Crystal, Symmetry, Case, experiment, Functional, Remark, Result
Ca₂ZnNi₂, Immm, (100)-plane biaxial strain: -0.8%, -, SevenNet-l3i5 (machine-learned potential), -, average volume per atom 19.1 Å³ per atom
LuYTa2O8, P2, on the lattice of LaYTa2O8, -, GGA-PBEsol, -, lowest optical-branch frequency at the BZ center (negative for an imaginary mode) 56.28 cm-1; average high-frequency dielectric constant 4.671; direction-averaged n(0) 2.161
Zr₃AuZn₂, P4mm, -, -, vdW-DF2, -, average volume per atom 20.8 Å³ per atom
InGaZnO4, R3m, -2% uniaxial strain along [0001], -, PET-OMAD-S+D3(BJ) (machine-learned potential), -, E_strained − E_unstrained 2.576 meV atom⁻¹; uniaxial stress σ (positive in tension) -3.551 GPa
CdS, I4/m, -, "CdS (F-43m): highest zone-centre phonon = 246 cm⁻¹ (film, 4.1 nm, 100 K, in situ resonant Raman)", PET-OMat-S (machine-learned potential), without LO-TO splitting, highest-frequency Γ mode without LO–TO splitting 321 cm-1
Al4P2AsSb, R3m, at 4 GPa, -, GGA-PBEsol, -, average volume per atom 21.9 Å³ per atom
PtAgC₄N₄, Cmcm, keeping the NiAgC₄N₄ lattice, -, rVV10, -, lowest optical-branch frequency at the BZ center (negative for an imaginary mode) -128.2 cm-1
Re₂CoZn, P4mm, -, -, PET-OMat-S (machine-learned potential), -, average volume per atom 13.7 Å³ per atom
In₂Mg, I4/mcm, -, -, SevenNet-l3i5 (machine-learned potential), -, lowest optical-branch frequency at the BZ center (negative for an imaginary mode) 30.41 cm-1
ordered PbGe₀.₂₅Sn₀.₇₅, Amm2, -, -, HSE, -, lowest optical-branch frequency at the BZ center (negative for an imaginary mode) 20.58 cm-1
ordered In₀.₅Ga₀.₅N, P-4m2, -, -, PET-OMAD-S (machine-learned potential), -, G_H 70.09 GPa; Young's modulus (Voigt–Reuss–Hill average) 182.3 GPa; highest zone-center phonon frequency of the computed cell 607.7 cm-1; ΔE_mix vs. F-43m GaN and F-43m InN 43.61 meV atom⁻¹; Poisson's ratio (Hill) 0.300; polycrystalline longitudinal sound velocity 6.093 km/s
LiZn₂InSe₄, I-42m, -, -, r²SCAN, -, electron effective mass m* 0.17 m_e